Compound, Space group, Case, Method, Remark, Result, expt.
rubidium niobium selenide (RbNbSe₃), Cmc2₁, -, PBEsol, -, mass per unit volume 5.024 g cm⁻³; ⟨dNN⟩ 2.673 Å; unit cell dimension a 7.341 Å; b 12.43 Å; cell length c 6.019 Å; avg. 1NN shell distance (Se site) 2.561 Å, -
Bi₃Ca₆IBr₂, C2/m, -, ωB97X, -, calculated energy band gap 4.91 eV, -
ordered InP₀.₇₅As₀.₂₅, P3m1, -, PBEsol, -, average volume per atom 26.0 Å3/atom, -
Co2TaSi3, P-4m2, -, r2SCAN, -, average volume per atom 13.8 Å3/atom, -
Co2FeAl, Fm-3m, -2.4% uniaxial strain along [001], PBEsol, -, D(E) averaged from about 0.2 eV below to about 0.2 eV above EF 0.288 states/eV per atom; average Fermi velocity 5.835 10⁵ m/s; spin polarization P close to the Fermi level 49.45 %; largest atomic spin magnetic moment 2.721 μB; strain energy per atom 3.666 meV/atom; σ_uniaxial (tensile > 0) -4.595 GPa, "CoFe0.5Al0.5 (Pm-3m): ordered moment 2.68 μB (film, 10 nm, for Fe, 300 K, XMCD sum rules)"
LaYS2, R-3m, -, r2SCAN, -, enthalpy of formation -2.39 eV/atom, -
SiN₂, Pa3̄, -, rev-vdW-DF2, doubtful: it includes the strain energy of another functional's geometry, enthalpy of formation -0.71 eV/atom, -
ordered Sc₃Bi₂Se₀.₅S₀.₅, C2/m, -, r2SCAN, -, enthalpy of formation -1.17 eV/atom, -
HfTeH2, R3m, -, HISS, without LO-TO splitting, maximum zone-center phonon frequency (no LO-TO splitting) 1327 cm⁻¹, -
lithium aluminum selenide, I4̄2d, -, HSE06, -, calculated Eg (direct) 3.966 eV, "LiAlSe2 (Pna21): band gap 3.6 eV (powder, optical band gap)"
ordered SrSi₀.₅Ge₀.₅N₂, I4̄, -, DD-r²SCANH, -, calculated energy band gap 5.44 eV, -
intermetallic La₄Ag₃Zn, P4/mmm, at 2 GPa, PBEsol, -, average volume per atom 25.2 Å3/atom, -
zirconium oxide (Zr₃O), R3̄c, on the lattice of Zr3N, LDA, -, calculated energy band gap 0.00 eV, -
strontium silver sulfide (SrAg₂S₂), I4₁/amd, +2% uniaxial strain along [110], HSE06, -, calculated Eg (direct) 3.005 eV; strain energy per atom 1.002 meV/atom; σ_uniaxial (tensile > 0) 0.657 GPa, -
magnesium gold aluminum silicide (Mg₃AuAl₃Si₂), P6̄2m, -, PET-OMat-S (machine-learned potential), -, elastic modulus C44 35.06 GPa; ν (Hill average) 0.290; polycrystalline longitudinal sound velocity 5.554 km s⁻¹; shear sound speed (polycrystalline) 3.020 km s⁻¹; Debye temperature from elastic constants 383.5 K, -
intermetallic NbRhPb, F4̄3m, -, PBEsol, -, elastic modulus C44 54.10 GPa; ν (Hill average) 0.346; polycrystalline longitudinal sound velocity 4.579 km s⁻¹; shear sound speed (polycrystalline) 2.222 km s⁻¹; Debye temperature from elastic constants 274.1 K, -
CuPt-ordered Ga₀.₅Al₀.₅As, -, at 1 GPa, HSE06, -, calculated Eg (direct) 1.833 eV, -
Ba₄SbICl₄, Cm, -, rev-vdW-DF2, -, calculated energy band gap 1.52 eV, -
intermetallic Ti₂RhZn, Fm3̄m, -, PET-OMAD-S (machine-learned potential), -, shear modulus (VRH average) 21.11 GPa; VRH-averaged elastic modulus E 60.58 GPa; elastic modulus C11 166.6 GPa; elastic modulus C12 149.2 GPa; elastic modulus C44 37.57 GPa; ν (Hill average) 0.435, -
magnesium scandium gallium oxide (MgScGaO₄), Imma, -, HLE17, doubtful, directionally averaged hole effective mass (harmonic mean) 1.271 m0, -
LiGaSeS, I212121, +0.75% biaxial strain in the (001) plane, r2SCAN, -, calculated energy band gap 3.13 eV, -
intermetallic CaScLi₂Ga₂, P3̄m1, -, HISS, -, calculated energy band gap 0.00 eV, -
strontium lutetium oxide (SrLuO₄), Cm, -, MACE-MPA-0 (machine-learned potential), -, bulk elastic modulus 71 GPa, -
intermetallic TiMo₃, P4/mmm, -, PET-OMAD-S (machine-learned potential), -, elastic modulus C44 49.90 GPa; ν (Hill average) 0.361; polycrystalline longitudinal sound velocity 5.646 km s⁻¹; shear sound speed (polycrystalline) 2.632 km s⁻¹; Debye temperature from elastic constants 355.6 K, -